* antimony(III) telluride (Sb2Te3) (space group P-3m1): r2SCAN+D3(BJ) formation energy -0.1 eV per atom; vs measured: Sb2Te3 (rhombohedral, R-3m): formation enthalpy -56.5 kJ/mol, or -0.117 eV/atom (298 K)
* Ga5MoSc2 (space group I4mm), neutral vacant Mo site (Va_{Mo}), supercell of 32 atoms: r2SCAN+SOC density of states within about 0.4 eV of the Fermi level 0.399 states/eV per atom
* InVTiC(11-20) surface (space group P63mc), t_film = 7.6 Å: r2SCAN meta-GGA density of states within about 0.2 eV of the Fermi level 0.611 states/eV per atom
* ordered Ta0.25Nb0.75As0.5P0.5 (space group C2), neutral vacant As site (Va_{As}) (site 1 of 2), supercell of 32 atoms: rev-vdW-DF2 density of states within about 0.4 eV of the Fermi level 0.400 states/eV per atom
* CoTa5(100) surface (space group C2/m), t_film = 14.4 Å: DFT (PBEsol) work function 4.1 eV
* Co2Ir2Ru(10-11) surface (space group R-3m), t_film = 9.1 Å: r2SCAN meta-GGA surface energy 2.7 J/m²
* ordered Mg0.75Cd0.125Zn0.125O (space group Cmmm), neutral H in an interstitial position (H_{i}), 32-atom cell, μ_i = μ_i(pure element): SevenNet-0 (machine-learned potential) formation energy 2.1 eV
* Mg2C3 (space group Pnnm), (001) surface, 9.3 Å film: AM05 electron affinity 2.2 eV
* In2Hf4BN (space group P-3m1), C substitutional on B (C_{B}), on 1 of 4 sublattice sites: BEEF-vdW density of states within about 0.4 eV of the Fermi level 0.364 states/eV per atom
* Sn2InCu (space group P4/mmm): r2SCAN+SOC volume 23 Å³ per atom
* Ni3In (space group P63/mmc), (0001) surface, 8.3 Å film: HSE12s computed band gap 0.0 eV; vs measured: bulk Ni3In (P63/mmc): band gap 0 eV (a metal, no gap)
* IGZO (InGaZnO4) (space group Cm): r2SCAN meta-GGA median energy of the optical transitions 9.327 eV
* AlPt3(311) surface (space group Pm-3m), t_film = 3.5 Å: r2SCAN+rVV10 (remark: doubtful) density of states within about 0.2 eV of the Fermi level 0.905 states/eV per atom
* Fe8Mn(110) surface (space group I4/mmm), t_film = 17.7 Å: MEAM (force field) surface energy 2.3 J/m²
* lanthanum diselenide (LaSe2) (space group Immm), (100) surface plane, t_film = 8.6 Å: HSE06 hybrid DFT computed smallest direct gap 1.931 eV
* Ag2SrGeSi(100) surface (space group I4mm), t_film = 8.7 Å: rev-vdW-DF2 computed band gap 0.0 eV